Simulation summary

| Compound | Symmetry | Case | Method | Remark | Average volume per atom [Å³ per atom] | measured |
|---|---|---|---|---|---|---|
| O₂SrV | C2/m | - | PET-OMat-S (machine-learned potential) | doubtful | 13.6 | - |
| Ge₄O₉Sn | C2 | - | DFT-PBEsol | - | 12.7 | - |
| AsNbS | Immm | under uniaxial strain of -1.5% in the [001] direction | SevenNet-0 (machine-learned potential) | - | 17.7 | - |
| MnP-type NiSi | Pnma | +2% isotropic strain within the (100) plane | MS-PBEl | - | 12.1 | unstrained NiSi (Pnma): volume = 12.15 Å³/atom (diffraction) |
| Al₂CdN₄Si | I-42m | at 10 GPa | DFT-PBEsol | - | 10.6 | - |
| Sc5P4As | Immm | - | DFT-PBEsol | - | 18.4 | - |
| ordered In₀.₆Ga₀.₄N | R3m | - | PET-OMat-S (machine-learned potential) | - | 14.4 | - |
| CGe₃ | P6₃mc | - | r2SCAN+rVV10 | - | 17.0 | - |
| AsOYZn | R-3m | - | r2SCAN+D3(BJ) | - | 17.1 | - |
| SZn | P6₂22 | - | rVV10 | - | 18.5 | SZn (8-layer polytype, P63mc): volume = 19.71 Å³/atom (diffraction) |
| AgZnZr₂ | P4/mmm | - | AM05 | - | 18.3 | - |
| CaGaSc | P4/nmm | - | DFT-HSE06 | - | 26.7 | - |